We ran PBE on cubic Ni2Y [Fd-3m, cubic] (no spin) and found that its volume is 15.5 Å³ per atom. In experiments on Ni2Y (Fd-3m), the volume is 15.26 Å³/atom (diffraction). We ran r2SCAN on Cs3HoO3 [C2/m] and found that its volume is 26.8 Å³ per atom. We ran r2SCAN on monoclinic Bi2O6Te [P21/c, monoclinic] and found that its volume is 13.3 Å³ per atom. When hexagonal BLaNi4 [P6/mmm, hexagonal] is calculated with PBE, the volume is 13.2 Å³ per atom. In the lab, BLaNi4 (P6/mmm) shows a volume of 13.90 Å³/atom (diffraction). When rhombohedral Cl9Cr2Cs3 [R3m, rhombohedral] is calculated with r2SCAN, the volume is 29.4 Å³ per atom. In experiments on Cl9Cr2Cs3 (P63/mmc), the volume is 28.85 Å³/atom (diffraction). We ran r2SCAN on tetragonal AgCs4F5 [I4, tetragonal] and found that its volume is 24.4 Å³ per atom. When orthorhombic Ba2GeSbZn [Pbcm, orthorhombic] is calculated with r2SCAN+rVV10, the volume is 33.4 Å³ per atom. We ran r2SCAN+U+rVV10 on monoclinic F8MnTa [C2, monoclinic] and found that its volume is 12.8 Å³ per atom.